monoclinic iron titanium oxide (Fe$_{2}$TiO$_{5}$) [C2/c, #15] by r²SCAN+U → average volume per atom 10 Å3/atom [experiment: volume 10.43 Å³/atom (diffraction)]
TiNiP [Pnma] by r2SCAN → average volume per atom 12 Å3/atom
tetragonal zirconium molybdenum oxide (ZrMoO$_{5}$) [I4/mmm, #139] by r²SCAN+rVV10 → average volume per atom 14 Å3/atom
tetragonal silver niobium oxide (AgNbO$_{3}$) [I4$_{1}$, #80] by r2SCAN → average volume per atom 16 Å3/atom [experiment: AgNbO3 (Pbcm): volume 12.15 Å³/atom (292 K, diffraction)]
triclinic MnInO$_{2}$(BO$_{3}$) [P$\bar{1}$, #2] by r²SCAN+U → average volume per atom 10 Å3/atom
monoclinic mercury cadmium oxide (Hg$_{2}$CdO$_{2}$) [C2/m, #12] by r2SCAN → average volume per atom 17 Å3/atom
monoclinic Mn-Pd compound Mn$_{2}$Pd [C2/m, #12] by r2SCAN → average volume per atom 15 Å3/atom
monoclinic nickel zirconium tungsten nitride (NiZrWN$_{4}$) [P2/c, #13] by r2SCAN → average volume per atom 12 Å3/atom
monoclinic magnesium chromium sulfide (Mg$_{2}$Cr$_{2}$S$_{5}$) [P2/m, #10] by r²SCAN+rVV10 → average volume per atom 18 Å3/atom
Ba2Nb2O5 [P4/nmm] by r2SCAN → average volume per atom 15 Å3/atom
monoclinic strontium yttrium bismuth selenide (Sr$_{2}$YBiSe$_{5}$) [C2/m, #12] by r2SCAN → average volume per atom 32 Å3/atom
triclinic magnesium zirconium tin oxide (MgZrSnO$_{4}$) [P$\bar{1}$, #2] by r²SCAN+rVV10 → average volume per atom 15 Å3/atom
triclinic BiSnGeO$_{5}$ [P1, #1] by r²SCAN+rVV10 → average volume per atom 12 Å3/atom
Hf3O5 [P-1] by r2SCAN → average volume per atom 12 Å3/atom
Sm4EuNi3C [Cmcm] by r2SCAN → average volume per atom 23 Å3/atom
tetragonal magnesium manganese scandium oxide (MgMnScO$_{4}$) [P4$_{1}$22, #91] by r²SCAN+U → average volume per atom 11 Å3/atom
monoclinic yttrium aluminum oxide (YAl$_{3}$O$_{6}$) [Pc, #7] by r2SCAN → average volume per atom 9 Å3/atom
orthorhombic rhodium tin germanide (Rh$_{2}$Sn$_{6}$Ge) [Pcca, #54] by r2SCAN → average volume per atom 22 Å3/atom
triclinic yttrium gold indium selenide (YAu$_{2}$InSe$_{5}$) [P$\bar{1}$, #2] by r²SCAN+rVV10 → average volume per atom 28 Å3/atom
monoclinic Ge$_{2}$TeS$_{6}$ [C2, #5] by r²SCAN+rVV10 → average volume per atom 26 Å3/atom
Ga2GeTe4 [Fd-3m] by r²SCAN+rVV10 → average volume per atom 29 Å3/atom
Sc2SnO5 [P21/c] by r²SCAN+rVV10 → average volume per atom 12 Å3/atom
GeSiN2S [P-1] by r²SCAN+rVV10 → average volume per atom 15 Å3/atom
rhombohedral Th-V-Tc compound Th$_{2}$V$_{3}$Tc [R$\bar{3}$m, #166] by r2SCAN → average volume per atom 19 Å3/atom
SrMo2O6 [Pnma] by r2SCAN → average volume per atom 13 Å3/atom
Rb3OI [Pm-3m] by r2SCAN → average volume per atom 35 Å3/atom
monoclinic chromium tin oxide (CrSn$_{2}$O$_{6}$) [P2$_{1}$/c, #14] by r²SCAN+U+rVV10 → average volume per atom 11 Å3/atom
cubic Li$_{2}$LaCu$_{3}$Ru$_{2}$O$_{12}$ [Pn$\bar{3}$, #201] by r²SCAN+U → average volume per atom 10 Å3/atom
La2MgPtSe5 [Cc] by r²SCAN+rVV10 → average volume per atom 25 Å3/atom
orthorhombic AlCr$_{4}$SiS$_{8}$ [Pmc2$_{1}$, #26] by r²SCAN+U → average volume per atom 19 Å3/atom
monoclinic magnesium scandium niobium nitride (MgScNb$_{2}$N$_{5}$) [Cm, #8] by r2SCAN → average volume per atom 12 Å3/atom
tetragonal V-Cr-Rh compound V$_{4}$CrRh [P4/nmm, #129] by r2SCAN → average volume per atom 13 Å3/atom